Computed values

[PBEsol] Ag2O7P2 [C2/m, monoclinic], strained +1.12% in shear between [001] and [010]: lowest optical phonon at the zone centre (negative if imaginary) = 51.09 cm⁻¹
[PBEsol] Cd2Mg2SSe2Te [P1, triclinic]: formation energy = -0.84 eV per atom
[OFR2] C15 Cr2Zr [Fd-3m, cubic]: density of states within about 0.2 eV of the Fermi level = 0.660 states/eV per atom
[PBEsol] Y6C2NO3 [C2/m]: density of states within about 0.4 eV of the Fermi level = 0.136 states/eV per atom, shear modulus (Hill average) = 106.9 GPa, Young's modulus (Hill average) = 259.2 GPa, highest zone-centre vibration of the computed cell = 554.8 cm⁻¹, energy of mixing from Y2NO and Y2CO in the R-3m structure = -31.82 meV/atom, Poisson's ratio (Hill average) = 0.213
[HSE06] Br3CaPZn2 [Pm, monoclinic]: theoretical band gap = 2.71 eV
[SevenNet-0 (machine-learned potential)] Sc4PAsBi2 [P2/m], +3.6% shear strain between [010] and [001]: energy relative to the unstrained cell = 1.869 meV/atom, shear stress = 0.683 GPa
[r²SCAN] AsGa3InNP2 [Pmm2, orthorhombic], +3% (001) biaxial strain: lowest optical phonon at the zone centre (negative if imaginary) = 81.66 cm⁻¹
[TASK] BeSTe2Zn2 [P63mc, hexagonal], -3% (11-20) biaxial strain: theoretical band gap = 1.62 eV
[PBEsol] palmierite-type Ba3Nb2O8 [R-3m]: volume = 17.0 Å³ per atom [experiment: volume 17.29 Å³/atom (diffraction)]
[LDA (VWN)] ordered Zr0.5Ti0.5Te2 [C2/m, monoclinic], [100] axis strained uniaxially by +2.4%: density of states within about 0.2 eV of the Fermi level = 0.426 states/eV per atom
[r²SCAN] Au2Zn [C2/m, monoclinic]: volume = 16.3 Å³ per atom
[BEEF-vdW] MoSeTe [P-3m1, trigonal]: density of states within about 0.2 eV of the Fermi level = 0.471 states/eV per atom